The neutral cobalt vacancy (V_{Co}) (site 2 of 2) in TaCo₂ in R-3m, no. 166 (biaxially strained by +1% in the (111) plane, cell of 24 atoms) was studied in DFT (PBE) (remark: doubtful), where its net spin moment of the cell equals 0.152 μB.

Within HSE06@PBE, a nanosheet of Sn₄TeS₃Se₄ in P3m1, no. 156 (2-layer slab) is found to have an electron affinity of 5.09 eV.

The (001) surface of rutile MoO2 in P42/mnm (8.0 Å film) was studied in DFT (PBEsol), where its surface energy equals 1.41 J/m2.

The (010) surface of CaCdS2O8 in Amm2 (6.9 Å film) was studied in HSE06@PBE, where its theoretical smallest direct gap equals 5.864 eV.

RuTiO₄ in Cmmm, no. 65 was studied in DFT (PBE), where its density of states within about 0.2 eV of the Fermi level equals 0.553 states/eV per atom, its spin polarisation near the Fermi level equals -38.68 % and its largest spin moment on one atom equals 0.769 μB.

CoNi3B2 in Fmm2 was studied in PET-OMat-S (machine-learned potential) (remark: without LO-TO splitting), where its top optical phonon equals 493 cm-1.

Within DFT (r2SCAN), the (11-20) Al₂AsSb surface in R3m, no. 160 (t_film = 8.4 Å) is found to have an electron affinity of 4.11 eV.

Within DFT (LDA), neutral interstitial lithium (Liᵢ) in GeSi₇ in R3m, no. 160 (+1% equibiaxial strain in (0001) ∥ cubic {111}, supercell size: 32 atoms, pure elemental reservoirs) is found to have a defect formation energy of 0.01 eV.

Bi2Sb2Se3Te3 in P1 was studied in PBE+D3(BJ), where its lattice constant a equals 4.206 Å, its lattice constant b equals 7.282 Å and its lattice constant c equals 10.02 Å.

A carbon atom occupying a nitrogen lattice site (C_{N}) (site 3 of 6) in GaSc₂Al₃N₆ in Amm2, no. 38 (dopant: C, 8.33%) was studied in DFT (PBEsol), where its lattice constant a equals 4.308 Å, its lattice constant b equals 4.292 Å, its lattice constant c equals 12.58 Å, its mean distance from the doped site to its 6 nearest neighbours equals 2.130 Å and its change in volume per atom equals 1.102 %.

Sr₂ZrTiO₆ in Fm-3m, no. 225 was studied in rigid-ion Morse (force field), where its volume equals 13.1 Å³/atom.

A phosphorus atom occupying a germanium lattice site (P_{Ge}) (site 1 of 3) in GeSi₃ in Pm, no. 6 (substituted fraction x = 1/6) was studied in DFT (PBEsol), where its lattice constant a equals 6.722 Å, its lattice constant b equals 3.882 Å, its lattice constant c equals 9.406 Å, its mean distance from the doped site to its 4 nearest neighbours equals 2.356 Å and its change in volume per atom equals -1.490 %.

Within HSE06@PBE, neutral antisite molybdenum on the tungsten sublattice (Mo_{W}) in WMoO₆ in Pm, no. 6 (supercell of 32 atoms) is found to have a theoretical widest gap near the Fermi level of 2.958 eV and a theoretical gap between filled and empty levels of 2.958 eV.

Within DFT (PBEsol), Zn substituting for Co (4-fold site) in Co5O8 in F-43m (1 in 10) is found to have a net spin moment of the cell of 6.986 μB and a largest spin moment on one atom of 2.527 μB.

the (1 1 0) Rh₂CdPb₃ surface in Fmm2, no. 42 (t_film = 10.0 Å) was studied in DFT (PBE), where its mean distance to the nearest neighbour equals 2.772 Å, its distance between the film's outermost nuclei equals 9.287 Å and its shortest distance between two atoms equals 2.712 Å.

Within DFT (PBE), the (11-20) AlBNP surface in P3m1, no. 156 (t_film = 7.9 Å) is found to have a mean distance to the nearest neighbour of 1.714 Å, a distance between the film's outermost nuclei of 6.847 Å and a shortest distance between two atoms of 1.415 Å.

Within DFT (LDA), CoPtSi₂ in Pmc2₁, no. 26 is found to have a density of states within about 0.4 eV of the Fermi level of 0.277 states/eV per atom.

A (11-20) film of LiSn2As2 (about 8 Å thick, with Zn for the outermost Sn) was studied in HSE03 (remark: doubtful: the step to a band edge, which was taken from another method's bands, may not hold here), where its ionization energy equals 4.80 eV.

Within DFT (PBEsol), MgTiO3 in P4mm is found to have a static permittivity of 14.7. In experiments on MgTiO3 (R-3), the static permittivity is 18.2 (microwave dielectric measurement).

The (100) surface of In3P2As in I-4m2 (8.5 Å film) was studied in DFT (PBE), where its mean distance to the nearest neighbour equals 2.571 Å, its distance between the film's outermost nuclei equals 6.983 Å and its shortest distance between two atoms equals 2.542 Å.

Lu₂GaAlO₆ in R3, no. 146 was studied in MACE-MPA-0 (machine-learned potential), where its volume equals 11.5 Å³/atom.

Within PET-OMat-S (machine-learned potential), the neutral zinc vacancy (V_{Zn}) in K₄ZnP₂ in R-3m, no. 166 ((0001) biaxial strain ε = +1%, 28-atom cell, relative to the pure elements) is found to have a defect formation energy of 2.00 eV.

The neutral tellurium vacancy (V_{Te}) (site 1 of 5) in Cd₄ZnTe₅ in Cm, no. 8 (30-atom cell, μ_i = μ_i(pure element)) was studied in PET-OMAD-S (machine-learned potential), where its defect formation energy equals 2.42 eV.

The (11-20) surface of LaI in P63/mmc (4.0 Å film) was studied in DFT (PBEsol) (remark: doubtful: the cell's symmetry or starting geometry may have kept it from a lower structure), where its density of states within about 0.2 eV of the Fermi level equals 2.109 states/eV per atom.

A nanosheet of Nb₅S₈ in C2/m, no. 12 (thickness 1 layer) was studied in SevenNet-l3i5 (machine-learned potential) (remark: doubtful: it includes the strain energy of another functional's geometry), where its energy of formation equals -1.07 eV/atom.

CoNiB₂ in Pmc2₁, no. 26 was studied in DFT (LDA) (remark: doubtful: it includes the strain energy of another functional's geometry), where its energy of formation equals -0.35 eV/atom.

the (11-20) InAl₃N₄ surface in P3m1, no. 156 (t_film = 8.0 Å) was studied in DFT (PBEsol), where its electron affinity equals 3.97 eV.

Within SevenNet-l3i5 (machine-learned potential), Cu2HfZr3 in Cm (remark: doubtful: it relaxed to a cell whose proportions differ from the given one's by over 8%) is found to have a shear modulus (Hill average) of 16.57 GPa, a Young's modulus (Hill average) of 46.84 GPa, a highest zone-centre vibration of the computed cell of 184.7 cm⁻¹ and an energy of mixing from CuZr2 and CuHf2 in the C2/m structure of 3.458 meV/atom.

Within MACE-MPA-0 (machine-learned potential), the neutral silver vacancy (V_{Ag}) in KMo₂AgC₂ in P-6m2, no. 187 (24-atom cell, μ_i = μ_i(pure element)) is found to have a defect formation energy of 0.78 eV.

Within DFT (r2SCAN), a zirconium atom occupying a hafnium lattice site (Zr_{Hf}) in Hf₂Ti₃CN₄ in R-3m, no. 166 (dopant: Zr, 25%) is found to have a lattice constant a of 3.116 Å, a lattice constant c of 37.78 Å, a mean distance from the doped site to its 6 nearest neighbours of 2.282 Å and a change in volume per atom of 0.529 %.

Within DFT (PBEsol), Al₄PAs₂Sb in P-42m, no. 111 is found to have a volume of 24.1 Å³/atom.

Within DFT (LDA), a boron atom occupying a silicon lattice site (B_{Si}) (site 2 of 2) in Ge₃Si₃N₈ in C2, no. 5 (substituted fraction x = 1/6) (remark: doubtful: it includes the strain energy of another functional's geometry) is found to have a substitution energy of 2.77 eV.